First-principles data

MS0 gives ZnCoBa2N (space group P4/mmm) a volume of 23.5 A^3/atom.

GGA-PBEsol predicts that SnAu6Sb (space group Fm-3m) has a volume of 18.7 A^3/atom.

GGA-PBEsol predicts that CrVB2 (space group Amm2) (at 10 GPa) has a volume of 8.2 A^3/atom.

GGA-PBEsol gives AgHg2AlS4 (space group I-42m) a volume of 22.9 A^3/atom.

HISS predicts that GaIn2N3 (space group Pm) has a volume of 13.7 A^3/atom.

GGA-PBEsol predicts that B3AlN3As (space group Pm) has a volume of 10.0 A^3/atom.

DFT-LDA gives Cd2CaSb2 (space group C2/m) a volume of 26.6 A^3/atom. Experiment gives Cd2CaSb2 (P-3m1) a volume of 28.44 Å³/atom (diffraction).

EAM (force field) gives Al6CuTi (space group Fm-3m) a volume of 16.3 A^3/atom.

r²SCAN predicts that Bi2Mg2O7 (space group C2/m) has a volume of 14.8 A^3/atom.

r²SCAN gives AlFrS2 (space group C2/c) a volume of 32.6 A^3/atom.

DFT-LDA gives AgPCO (space group P21/m) a volume of 17.8 A^3/atom.

SCAN+rVV10 gives Sn2AsS (space group R-3m) a volume of 23.7 A^3/atom.

SevenNet-l3i5 (machine-learned potential) predicts that Ni2LaBaP2 (space group P-3m1) has a volume of 20.8 A^3/atom.

SevenNet-0 (machine-learned potential) gives AlIn3Se6 (space group R3) (+0.75% biaxial strain in the (0001) plane) a volume of 25.5 A^3/atom.

r²SCAN predicts that Cd2STe (space group Pmn21) has a volume of 29.9 A^3/atom.

HSE06+D3(BJ) predicts that NbWS2Se2 (space group P3m1) has a volume of 18.5 A^3/atom.

GGA-PBEsol predicts that YNa2CsCl6 (space group R3) has a volume of 29.1 A^3/atom.

MACE-MPA-0 (machine-learned potential) gives Ga2Ti6O (space group P-3m1) a volume of 15.0 A^3/atom.

rev-vdW-DF2 predicts that Ga3ZnTi2 (space group R-3m) has a volume of 15.2 A^3/atom.

r2SCAN+D4 predicts that Ca2As (space group I4/mmm) has a volume of 27.0 A^3/atom.

r2SCAN+SOC predicts that MoSi4C5 (space group P3m1) has a volume of 10.9 A^3/atom.

GFN1-xTB (tight binding) predicts that AlInP2 (space group Cm) has a volume of 23.8 A^3/atom.

r²SCAN predicts that Al3Zn2NiY3 (space group P-62m) has a volume of 19.5 A^3/atom.

revTPSS predicts that Li2Rb2OBr2 (space group I4/mmm) has a volume of 24.7 A^3/atom.